With rev-vdW-DF2, we obtain for VS2 (P63mc) a density of states within about 0.2 eV of the Fermi level of 0.727 states/eV per atom.
Calculations on TiSi2C3 (P3m1) with TPSS yield a density of states within about 0.2 eV of the Fermi level of 0.337 states/eV per atom.
Calculations on Hg2TeS (R-3m) (on the lattice of Pb2TeS) with DFT (LDA) yield a density of states within about 0.2 eV of the Fermi level of 0.594 states/eV per atom, a mean Fermi velocity of 4.486 10⁵ m/s, an elastic constant C12 of 15.85 GPa, an elastic constant C33 of 42.56 GPa and an elastic constant C44 of 5.12 GPa.
Calculations on PtNi3Si4 (R3) (-4.5% biaxial strain parallel to (0001)) with LAK yield a density of states within about 0.2 eV of the Fermi level of 0.416 states/eV per atom.
With DFT-PBEsol, we obtain for Cd3ZnO4 (Pmm2) (remark: doubtful) a density of states within about 0.2 eV of the Fermi level of 0.027 states/eV per atom.
Calculations on Eu2OTe (R-3m) (uniaxial strain ε = +1.6% along [11-20]) with DFT-PBE (remark: doubtful) yield a density of states within about 0.2 eV of the Fermi level of 0.570 states/eV per atom and a spin polarisation near the Fermi level of 95.15 %.
Calculations on BaPdNiAs2 (I-4m2) (+0.5% biaxial strain in the (110) plane) with DFT-PBEsol yield a density of states within about 0.2 eV of the Fermi level of 0.706 states/eV per atom, an energy relative to the unstrained cell of 0.200 meV/atom and a mean in-plane stress, positive in tension of 0.299 GPa.
Calculations on Ag3Sb (Pmm2) (+1.5% shear strain between [001] and [010]) with DFT (LDA) yield a density of states within about 0.2 eV of the Fermi level of 0.271 states/eV per atom, a mean Fermi velocity of 9.838 10⁵ m/s, an energy relative to the unstrained cell of 0.401 meV/atom and a shear stress of 0.476 GPa.
Calculations on MnCoS (F-43m) (P = 6 GPa) with SCAN yield a density of states within about 0.2 eV of the Fermi level of 0.599 states/eV per atom, a mean Fermi velocity of 2.740 10⁵ m/s, a spin polarisation near the Fermi level of 100 % and a largest spin moment on one atom of 3.555 μB.
Calculations on Ni3Fe (R-3m) (uniaxial strain ε = +1% along [11-20]) with DFT-PBEsol yield a density of states within about 0.2 eV of the Fermi level of 1.220 states/eV per atom, a mean Fermi velocity of 2.664 10⁵ m/s, a spin polarisation near the Fermi level of -65.03 %, a largest spin moment on one atom of 2.387 μB, an energy relative to the unstrained cell of 0.793 meV/atom and a uniaxial stress, positive in tension of 2.385 GPa. As measured, unstrained Fe0.25Ni0.75 (Pm-3m) has an ordered moment of 3.1 μB (single crystal, for Fe, 300 K, atomically ordered, neutron scattering).
Calculations on Al3AgSn (Cm) (P = 5 GPa) with DFT-PBEsol yield a density of states within about 0.2 eV of the Fermi level of 0.379 states/eV per atom.
With DFT (LDA), we obtain for Sc2ZnSi (P4/mmm) (P = 3 GPa) a density of states within about 0.2 eV of the Fermi level of 0.624 states/eV per atom and a mean Fermi velocity of 2.877 10⁵ m/s.
Calculations on Pb2SrHfO6 (Fm-3m) (fixed Pb2SrIrO6 cell) with DFT-r2SCAN yield a density of states within about 0.2 eV of the Fermi level of 1.068 states/eV per atom.
Calculations on C15 ScIr2 (Fd-3m) (-0.8% biaxial strain parallel to (110)) with PW91 yield a density of states within about 0.2 eV of the Fermi level of 0.653 states/eV per atom.
Calculations on Pt2Ni2SiGe3 (Pm) with rSCAN yield a density of states within about 0.2 eV of the Fermi level of 0.297 states/eV per atom.
With DFT-PBEsol, we obtain for HgSiN2 (P3m1) (+1.2% biaxial strain parallel to (11-20)) (remark: doubtful) a density of states within about 0.2 eV of the Fermi level of 0.107 states/eV per atom.
Calculations on Ti3W3Ir2 (Pmm2) (+2.4% biaxial strain parallel to (001)) with DFT-r2SCAN yield a density of states within about 0.2 eV of the Fermi level of 0.614 states/eV per atom, an energy relative to the unstrained cell of 28.06 meV/atom and a mean in-plane stress, positive in tension of 11.81 GPa.
Calculations on rutile VO2 with SCAN (remark: doubtful) yield a density of states within about 0.2 eV of the Fermi level of 0.886 states/eV per atom.
With DFT-PBE, we obtain for CuIn2Bi2 (I4mm) a density of states within about 0.2 eV of the Fermi level of 0.506 states/eV per atom.
With DFT-PBEsol, we obtain for rock-salt SnP (Fm-3m) a density of states within about 0.2 eV of the Fermi level of 0.322 states/eV per atom.
Calculations on Fe3Ni (Fm-3m) (at 12 GPa) with DFT (LDA) yield a density of states within about 0.2 eV of the Fermi level of 1.348 states/eV per atom, a mean Fermi velocity of 1.804 10⁵ m/s, a spin polarisation near the Fermi level of -53.02 % and a largest spin moment on one atom of 2.514 μB.
Calculations on HfZr2TiN4 (Pmm2) (uniaxial strain ε = +2% along [100]) with DFT-PBE yield a density of states within about 0.2 eV of the Fermi level of 0.290 states/eV per atom, an energy relative to the unstrained cell of 5.658 meV/atom and a uniaxial stress, positive in tension of 7.970 GPa.
Calculations on fcc Ru with DFT-r2SCAN yield a density of states within about 0.2 eV of the Fermi level of 1.026 states/eV per atom, a mean Fermi velocity of 7.194 10⁵ m/s, a shear modulus (Hill average) of 195.1 GPa, a Young's modulus (Hill average) of 489.6 GPa, an elastic constant C11 of 503.3 GPa and an elastic constant C12 of 247.7 GPa. Measurements on Ru (P63/mmc) find a shear modulus of 175 GPa (298 K). Measurements on Ru (cph, P63/mmc) find a Young's modulus of 417 GPa.
With PBE+D3(BJ), we obtain for ZrTiBr3Cl3 (P31m) (+1% biaxial strain in the (0001) plane) a density of states within about 0.2 eV of the Fermi level of 0.538 states/eV per atom, a spin polarisation near the Fermi level of 80.42 %, a largest spin moment on one atom of 0.323 μB, an energy relative to the unstrained cell of 0.203 meV/atom and a mean in-plane stress, positive in tension of 0.250 GPa.
With r²SCAN+rVV10, we obtain for CoNiAl2 (Pmn2_1) a density of states within about 0.2 eV of the Fermi level of 0.626 states/eV per atom.
With DFT-PBE, we obtain for BaNiSnTe4 (I-4) (+0.75% biaxial strain in the (001) plane) a density of states within about 0.2 eV of the Fermi level of 0.415 states/eV per atom, an energy relative to the unstrained cell of 0.343 meV/atom and a mean in-plane stress, positive in tension of 0.279 GPa.
Calculations on hcp Co (P6_3/mmc) (+0.8% biaxial strain parallel to (0001)) with WC yield a density of states within about 0.2 eV of the Fermi level of 0.823 states/eV per atom, a spin polarisation near the Fermi level of -62.79 % and a largest spin moment on one atom of 1.602 μB. When unstrained Co (P63/mmc) is measured, the ordered moment is 1.71 μB (powder, for Co).
With DFT-PBE, we obtain for In2GeO2 (C2/c) a density of states within about 0.2 eV of the Fermi level of 0.280 states/eV per atom.
With PBE+D3(BJ), we obtain for InSe (P63/mmc) a density of states within about 0.2 eV of the Fermi level of 0.323 states/eV per atom, a mean Fermi velocity of 7.825 10⁵ m/s, a shear modulus (Hill average) of 25.49 GPa, a Young's modulus (Hill average) of 66.12 GPa, an energy relative to the R3m structure of 54.02 meV/atom and a Poisson's ratio (Hill average) of 0.297.
Calculations on Sn3CuO4 (P4mm) with DFT-PBEsol yield a density of states within about 0.2 eV of the Fermi level of 0.214 states/eV per atom.
Calculations on Ti2Si3C3Sn2 (P3m1) with DFT-PBEsol yield a density of states within about 0.2 eV of the Fermi level of 0.560 states/eV per atom, a spin polarisation near the Fermi level of 12.84 % and a largest spin moment on one atom of 0.370 μB.
With DFT-PBE, we obtain for Fe3HgC (Pm-3m) a density of states within about 0.2 eV of the Fermi level of 1.195 states/eV per atom, a spin polarisation near the Fermi level of -58.70 %, a shear modulus (Hill average) of 52.31 GPa, a Young's modulus (Hill average) of 141.7 GPa, an elastic constant C11 of 244.2 GPa and an elastic constant C12 of 120.5 GPa.